Simulation summary

tetragonal Pt₂RhCu₉ in P4/mmm, no. 123 / optB86b-vdW / calculated E_gap: 0.0 eV
tetragonal lead zirconate titanate 50/50 in I4mm, no. 107, +1.5% axial strain in the [001] direction / DFT (PBE) / hole effective mass (harmonic mean over directions): 0.562 m₀ / E_strain: -0.039 meV per atom / uniaxial stress σ (positive in tension): 0.162 GPa
monoclinic Zr₂Sn₂SSe₇ in Cm, no. 8, (100) plane strained biaxially by -1.5% / DFT-LDA (remark: doubtful) / N(E) within ~0.4 eV of EF: 0.253 states/eV per atom
willemite-II trisilicon tetranitride / DFT (PBEsol) (remark: without LO-TO splitting) / highest optical phonon frequency at Γ: 921 cm-1; vs measured: Si3N4 (P63/m): highest zone-centre phonon = 1047 cm⁻¹ (Raman)